Formula & Space group & observed & Functional & Result \\
\hline
monoclinic InGaO3 & C2/m & - & MACE-MPA-0 (machine-learned potential) & shear modulus (Hill average) 54.22 GPa; Young's modulus (Hill average) 142.0 GPa; Poisson's ratio (Hill average) 0.309; longitudinal speed of sound in a polycrystal 5.718 km/s; transverse speed of sound in a polycrystal 3.005 km/s; elastic Debye temperature 427.0 K \\
tetragonal ordered PbS0.8Se0.2 & I4/mmm, No. 139 & - & PET-MAD-S 1.6 (machine-learned potential) & shear modulus (Hill average) 26.12 GPa; Young's modulus (Hill average) 67.56 GPa; elastic constant C11 88.58 GPa; elastic constant C12 57.05 GPa; elastic constant C13 18.24 GPa; elastic constant C33 125.9 GPa \\
monoclinic SnSi5Ge3C3 & Cm, No. 8 & - & PET-OMat-S (machine-learned potential) & shear modulus (Hill average) 68.79 GPa; Young's modulus (Hill average) 169.4 GPa; highest zone-centre vibration of the computed cell 781.0 cm⁻¹; energy of mixing from SnSi5Ge6 and SnSi5C6 in the Cm structure 284.0 meV/atom; Poisson's ratio (Hill average) 0.231; Vickers hardness (empirical estimate) 10.39 GPa \\
cubic ordered ZnTe0.75Se0.25 & P-43m, No. 215 & - & Stillinger-Weber (force field) & shear modulus (Hill average) 25.77 GPa; Young's modulus (Hill average) 68.20 GPa; highest zone-centre vibration of the computed cell 301.7 cm⁻¹; energy of mixing from ZnSe and ZnTe in the F-43m structure 10.24 meV/atom \\
monoclinic Li3Al2GaO6 & C2/m, No. 12 & - & DFT (PBEsol) & shear modulus (Hill average) 145.9 GPa; Young's modulus (Hill average) 349.0 GPa; highest zone-centre vibration of the computed cell 746.6 cm⁻¹; energy of mixing from LiGaO2 and LiAlO2 in the P4/mmm structure 3.930 meV/atom \\
monoclinic BiSbSeTe2 & Pm, No. 6 & - & PET-OMat-S+D3(BJ) (machine-learned potential) & shear modulus (Hill average) 17.91 GPa; Young's modulus (Hill average) 46.33 GPa; Poisson's ratio (Hill average) 0.293 \\
Ge4STeSe2 & Pm & - & rVV10 & shear modulus (Hill average) 13.70 GPa; Young's modulus (Hill average) 35.26 GPa; highest zone-centre vibration of the computed cell 273.6 cm⁻¹; Poisson's ratio (Hill average) 0.287 \\
hexagonal MoCoB & P-62m, No. 189 & - & MACE-MPA-0 (machine-learned potential) & shear modulus (Hill average) 134.1 GPa; Young's modulus (Hill average) 355.3 GPa; elastic constant C11 495.4 GPa; elastic constant C12 215.0 GPa; elastic constant C13 296.4 GPa; elastic constant C33 431.3 GPa \\
ThSiO4 & I41/amd & - & DFT (r2SCAN) & shear modulus (Hill average) 60.44 GPa; Young's modulus (Hill average) 162.8 GPa; elastic constant C11 315.7 GPa; elastic constant C12 48.65 GPa; elastic constant C13 126.3 GPa; elastic constant C33 402.2 GPa \\
monoclinic Ga2Al2GeO8 & C2/m, No. 12 & - & DFT (PBEsol) & shear modulus (Hill average) 90.59 GPa; Young's modulus (Hill average) 230.5 GPa; hole mass (harmonic mean over directions) 2.951 m_e \\
monoclinic Mg5Zn2O7 & C2/m, No. 12 & - & rigid-ion Morse (force field) & shear modulus (Hill average) 104.1 GPa; Young's modulus (Hill average) 260.4 GPa \\
orthorhombic HfZrSi2O8 & C222, No. 21 & - & DFT (PBE) & shear modulus (Hill average) 66.50 GPa; Young's modulus (Hill average) 178.7 GPa \\
rhombohedral Mg2SiGeO6 & R3, No. 146 & - & MACE-MPA-0 (machine-learned potential) & shear modulus (Hill average) 104.0 GPa; Young's modulus (Hill average) 261.4 GPa; highest zone-centre vibration of the computed cell 740.9 cm⁻¹; energy of mixing from MgGeO3 and MgSiO3 in the R32 structure 0.037 meV/atom; Poisson's ratio (Hill average) 0.257; longitudinal speed of sound in a polycrystal 8.593 km/s \\
diamond cubic silicon & - & shear modulus = 66.6 GPa (isotropic aggregate from single-crystal data), Young's modulus = 161 GPa (polycrystal, approximate value), C11 = 165 GPa (diamond, Brillouin scattering of the LA mode), C12 = 63.9 GPa (cubic, single crystal, 298 K), C44 = 80 GPa (cubic), Poisson's ratio = 0.23 (substrate, approximate) & DFT-LDA & shear modulus (Hill average) 65.89 GPa; Young's modulus (Hill average) 161.1 GPa; elastic constant C11 164.1 GPa; elastic constant C12 63.11 GPa; elastic constant C44 78.75 GPa; Poisson's ratio (Hill average) 0.223 \\
hexagonal NbCrAlC & P-6m2, No. 187 & - & PET-OMat-S (machine-learned potential) & shear modulus (Hill average) 102.5 GPa; Young's modulus (Hill average) 252.1 GPa; elastic constant C11 283.1 GPa; elastic constant C12 86.78 GPa; elastic constant C13 99.47 GPa; elastic constant C33 261.2 GPa \\
rhombohedral In4Al4As3PSb4 & R3m, No. 160 & - & SevenNet-l3i5+D3(BJ) (machine-learned potential) & shear modulus (Hill average) 20.63 GPa; Young's modulus (Hill average) 55.16 GPa; elastic constant C11 84.21 GPa; elastic constant C12 40.21 GPa; elastic constant C13 40.02 GPa; elastic constant C33 100.4 GPa \\
HfZrN2 & C2/m & - & PET-OMAD-S (machine-learned potential) & shear modulus (Hill average) 142.4 GPa; Young's modulus (Hill average) 359.9 GPa; Poisson's ratio (Hill average) 0.263; longitudinal speed of sound in a polycrystal 6.443 km/s; transverse speed of sound in a polycrystal 3.651 km/s; elastic Debye temperature 534.5 K \\
tetragonal Fe5Co4Ni & P4/mmm, No. 123 & - & EAM (force field) & shear modulus (Hill average) 62.71 GPa; Young's modulus (Hill average) 168.0 GPa; elastic constant C11 203.1 GPa; elastic constant C12 160.1 GPa; elastic constant C13 160.1 GPa; elastic constant C33 203.0 GPa \\
cubic ordered AlAs0.75P0.25 & P-43m, No. 215 & - & PET-OMat-S (machine-learned potential) & shear modulus (Hill average) 41.04 GPa; Young's modulus (Hill average) 103.2 GPa; highest zone-centre vibration of the computed cell 385.3 cm⁻¹; energy of mixing from AlP and AlAs in the F-43m structure 5.017 meV/atom; Poisson's ratio (Hill average) 0.257; Vickers hardness (empirical estimate) 6.198 GPa \\
monoclinic Ba2Mg3Hf2Co2 & P2/m, No. 10 & - & PET-OMat-S (machine-learned potential) & shear modulus (Hill average) 19.77 GPa; Young's modulus (Hill average) 50.89 GPa; highest zone-centre vibration of the computed cell 219.3 cm⁻¹; Poisson's ratio (Hill average) 0.287; longitudinal speed of sound in a polycrystal 3.309 km/s; transverse speed of sound in a polycrystal 1.808 km/s \\
tetragonal ordered Si0.5Ge2.5N4 & I-4, No. 82 & - & MACE-MPA-0 (machine-learned potential) & shear modulus (Hill average) 95.36 GPa; Young's modulus (Hill average) 244.6 GPa; highest zone-centre vibration of the computed cell 830.9 cm⁻¹; energy of mixing from Si3N4 and Ge3N4 in the I-43d structure 8.634 meV/atom \\
HfTi4N5 & R-3m & Ti0.8Hf0.2N (alloy, Fm-3m): Young's modulus = 447 GPa (film, Berkovich nanoindentation) & PET-OMAD-S (machine-learned potential) & shear modulus (Hill average) 158.4 GPa; Young's modulus (Hill average) 395.8 GPa; elastic constant C11 456.3 GPa; elastic constant C12 133.9 GPa; elastic constant C13 190.1 GPa; elastic constant C33 426.8 GPa \\
orthorhombic MnFe2Pt2Ni7 & Pmm2, No. 25 & - & MACE-MPA-0 (machine-learned potential) & shear modulus (Hill average) 100.4 GPa; Young's modulus (Hill average) 259.2 GPa; Poisson's ratio (Hill average) 0.291 \\
zinc-blende SiGe & F-43m & - & Tersoff (force field) & shear modulus (Hill average) 56.95 GPa; Young's modulus (Hill average) 140.1 GPa; energy of mixing from Si and Ge in the Fd-3m structure 8.959 meV/atom; Poisson's ratio (Hill average) 0.230; longitudinal speed of sound in a polycrystal 6.424 km/s; transverse speed of sound in a polycrystal 3.806 km/s \\
orthorhombic In2Ga2SbP3 & Cmm2, No. 35 & - & MACE-MPA-0 (machine-learned potential) & shear modulus (Hill average) 28.73 GPa; Young's modulus (Hill average) 74.73 GPa; highest zone-centre vibration of the computed cell 320.7 cm⁻¹; energy of mixing from In4SbP3 and Ga4SbP3 in the P-43m structure 13.48 meV/atom; Poisson's ratio (Hill average) 0.301; Vickers hardness (empirical estimate) 4.338 GPa \\
zinc-blende InP & F-43m & shear modulus = 34.3 GPa (isotropic average of measured elastic constants), Young's modulus = 89 GPa, C11 = 102.2 GPa (single crystal, 298 K), C12 = 57.6 GPa (cubic ZnS structure), C44 = 46 GPa (single crystal, 298 K), Poisson's ratio = 0.36 & revPBE+D3(BJ) & shear modulus (Hill average) 30.67 GPa; Young's modulus (Hill average) 79.86 GPa; elastic constant C11 92.93 GPa; elastic constant C12 54.41 GPa; elastic constant C44 41.89 GPa; Poisson's ratio (Hill average) 0.302 \\
tetragonal Zr2TaC2N & I4/mmm, No. 139 & - & PET-MAD-S 1.6 (machine-learned potential) & shear modulus (Hill average) 150.0 GPa; Young's modulus (Hill average) 366.8 GPa; elastic constant C11 396.1 GPa; elastic constant C12 187.2 GPa; elastic constant C13 63.68 GPa; elastic constant C33 562.4 GPa \\
rock-salt SnTe & Fm-3m & shear modulus = 19.7 GPa (ultrasonic pulse echo), Young's modulus = 51.2 GPa (ultrasonic pulse echo), C11 = 109.3 GPa (298 K), C12 = 2.1 GPa (298 K), C44 = 11.72 GPa (298 K), Poisson's ratio = 0.3 (ultrasonic pulse echo) & DFT (PBEsol) & shear modulus (Hill average) 30.21 GPa; Young's modulus (Hill average) 74.58 GPa; elastic constant C11 135.8 GPa; elastic constant C12 2.28 GPa; elastic constant C44 16.61 GPa; Poisson's ratio (Hill average) 0.234 \\
tetragonal Ba4Zr2HfPbO12 & I4/mmm, No. 139 & - & SevenNet-0+D3(BJ) (machine-learned potential) & shear modulus (Hill average) 83.21 GPa; Young's modulus (Hill average) 209.2 GPa; highest zone-centre vibration of the computed cell 768.3 cm⁻¹; energy of mixing from Ba2ZrPbO6 and Ba2ZrHfO6 in the P4/mmm structure -0.550 meV/atom; Poisson's ratio (Hill average) 0.257; longitudinal speed of sound in a polycrystal 5.967 km/s \\
rhombohedral Cu3TaSeS3 & R3m, No. 160 & - & PET-OMat-S (machine-learned potential) & shear modulus (Hill average) 23.52 GPa; Young's modulus (Hill average) 58.35 GPa; highest zone-centre vibration of the computed cell 404.6 cm⁻¹; energy of mixing from Cu3TaS4 and Cu3TaSe4 in the P-43m structure -2.341 meV/atom; Poisson's ratio (Hill average) 0.240; longitudinal speed of sound in a polycrystal 3.620 km/s \\
monoclinic Ca2TiMn2O8 & C2/m, No. 12 & - & DFT (PBEsol) & shear modulus (Hill average) 61.47 GPa; Young's modulus (Hill average) 161.4 GPa; highest zone-centre vibration of the computed cell 682.8 cm⁻¹; largest spin moment on one atom 2.344 μB; energy of mixing from Ca2Mn3O8 and Ca2Ti3O8 in the C2/m structure 20.62 meV/atom; Poisson's ratio (Hill average) 0.312 \\
trigonal MgCd2PAs & P3m1, No. 156 & - & PET-OMat-S (machine-learned potential) & shear modulus (Hill average) 13.69 GPa; Young's modulus (Hill average) 37.89 GPa; elastic constant C11 83.91 GPa; elastic constant C12 52.21 GPa; elastic constant C13 33.68 GPa; elastic constant C33 83.77 GPa \\